DFT results

## brownmillerite Sr2In2O5 in Ima2, -1.6% uniaxial strain along [100]
DFT-r2SCAN results
remark: without LO-TO splitting
highest optical phonon frequency at Γ: 677 cm⁻¹

## Z-phase TaCrN in P4/nmm, -0.5% biaxial strain in the (100) plane
HISS results
remark: without LO-TO splitting
highest optical phonon frequency at Γ: 640 cm⁻¹

## K3ScNb2O8 in P-3m1
DFT-r2SCAN results
remark: without LO-TO splitting
highest optical phonon frequency at Γ: 900 cm⁻¹

## Sr2Se3 in I41md, on the lattice of Ba2Se3
SOGGA results
remark: without LO-TO splitting
highest optical phonon frequency at Γ: 249 cm⁻¹

## MoSiGe in #153, +0.75% biaxial strain in the (0001) plane
DFT-HSE06 results
remark: without LO-TO splitting
highest optical phonon frequency at Γ: 370 cm⁻¹

## TeSe2 in #12, +1% uniaxial strain along [001]
optB86b-vdW results
remark: doubtful: it relaxed to a cell whose proportions differ from the given one's by over 8%; without LO-TO splitting
highest optical phonon frequency at Γ: 168 cm⁻¹

## Cd5HgTe6 in #156
DFT-r2SCAN results
remark: without LO-TO splitting
highest optical phonon frequency at Γ: 159 cm⁻¹

## Na2BaP2 in I4/mmm
PET-OMAD-S (machine-learned potential) results
remark: without LO-TO splitting
highest optical phonon frequency at Γ: 407 cm⁻¹

## cinnabar (HgS) in P3221
r²SCAN+D3(BJ) results
remark: without LO-TO splitting
highest optical phonon frequency at Γ: 341 cm⁻¹
experiment: highest zone-centre phonon = 347.6 cm⁻¹ (cinnabar, powder, Raman spectroscopy)

## Sn3Pb3Si2 in #156
MACE-MPA-0 (machine-learned potential) results
remark: without LO-TO splitting
highest optical phonon frequency at Γ: 338 cm⁻¹

## Ag2CdGeS4 in #82, +2.25% biaxial strain in the (001) plane, other dimensions held
DFT-HSE06 results
remark: without LO-TO splitting
highest optical phonon frequency at Γ: 359 cm⁻¹

## In4GaAs3Sb2 in #160
optB88-vdW results
remark: without LO-TO splitting
highest optical phonon frequency at Γ: 207 cm⁻¹

## La3Y2LuSb3As3 in Cm
MACE-MPA-0 (machine-learned potential) results
remark: without LO-TO splitting
highest optical phonon frequency at Γ: 167 cm⁻¹

## Al4P3Sb in #38
DFT-PBEsol results
remark: without LO-TO splitting
highest optical phonon frequency at Γ: 427 cm⁻¹

## MgHfPd2 in #225
AM05 results
remark: without LO-TO splitting
highest optical phonon frequency at Γ: 272 cm⁻¹

## Rh3Ag2Sb in P-3m1, -1.2% biaxial strain in the (0001) plane
PET-OMAD-S (machine-learned potential) results
remark: without LO-TO splitting
highest optical phonon frequency at Γ: 229 cm⁻¹

## CdZn2STe2 in I-4m2
DFT-HSE06 results
remark: without LO-TO splitting
highest optical phonon frequency at Γ: 256 cm⁻¹

## Sr2MoWO6 in #2
DFT-r2SCAN results
remark: without LO-TO splitting
highest optical phonon frequency at Γ: 717 cm⁻¹

## ScNi4Ga in #65
DFT (LDA) results
remark: without LO-TO splitting
highest optical phonon frequency at Γ: 387 cm⁻¹

## Ti2InSb3 in #115
DFT-PBEsol results
remark: without LO-TO splitting
highest optical phonon frequency at Γ: 245 cm⁻¹

## BaCdGaGe2 in #119
DFT-PBEsol results
remark: without LO-TO splitting
highest optical phonon frequency at Γ: 194 cm⁻¹

## Cu2TiTe3 in #44
SevenNet-0 (machine-learned potential) results
remark: without LO-TO splitting
highest optical phonon frequency at Γ: 225 cm⁻¹

## CdZn3S4 in P3m1
DFT-PBEsol results
remark: without LO-TO splitting
highest optical phonon frequency at Γ: 341 cm⁻¹

## Sn5GeSe6 in #12
DFT-PBEsol results
remark: without LO-TO splitting
highest optical phonon frequency at Γ: 145 cm⁻¹